C12H14Cl4N2Pt (P-1): theory against experiment

Volume: expt.: 11.15 Å³/atom (173 K, diffraction) | calculated: r²SCAN+rVV10 10.76 Å³/atom